layered CoLiO₂, +1.5% biaxial strain in the (0001) plane, other dimensions held
functional: PBEsol
calculated electronic band gap: 0.90 eV

Sn₂CuAg [P3̄m1]
functional: PBE
enthalpy of formation: 0.00 eV atom⁻¹

Al₅BN₆ [P31m]
functional: PET-OMAD-S (machine-learned potential)
B0: 216 GPa

Zn₂PbS₂Se [I4̄m2]
functional: PBEsol
mass per unit volume: 5.395 g cm⁻³
average nearest-neighbour interatomic distance: 2.446 Å
unit cell dimension a: 4.014 Å
lattice constant c: 18.38 Å
mean bond length between the Pb site and its 4 nearest neighbours: 2.812 Å

BaHgO2 [R-3m], -0.5% biaxial strain in the (0001) plane
functional: SCAN
calculated Eg^dir: 3.057 eV

B₂NP [Cm], -1.5% uniaxial strain along [010]
functional: PET-OMat-S+D3(BJ) (machine-learned potential)
mean atomic volume: 9.4 Å3/atom

LiH [Fm-3m], at 5 GPa
functional: HSE06
calculated electronic band gap: 3.96 eV

MoLi₂O₄ [Fd3̄m]
functional: PBEsol
remark: doubtful
directionally averaged hole effective mass (harmonic mean): 1.864 mₑ

CaAl2Si2-type BaCd2As2 [P-3m1]
functional: PBEsol
enthalpy of formation: -0.64 eV atom⁻¹

beta-SrCN₂, -0.8% biaxial strain in the (0001) plane
functional: PBEsol
lowest zone-center optical phonon frequency (negative if imaginary): 206.8 cm^-1

Mg₃La [Fm3̄m]
functional: PBEsol
elastic stiffness coefficient c44: 38.22 GPa
ν (Hill average): 0.218
longitudinal wave speed cL in a polycrystal: 4.721 km/s
transverse sound velocity vt of the polycrystalline aggregate: 2.836 km/s
ΘD (elastic): 316.9 K

3C-GaP, -1.5% biaxial strain in the (001) plane
functional: rSCAN
mean atomic volume: 20.2 Å3/atom
experiment: unstrained GaP (F-43m): volume = 20.24 Å³/atom (diffraction)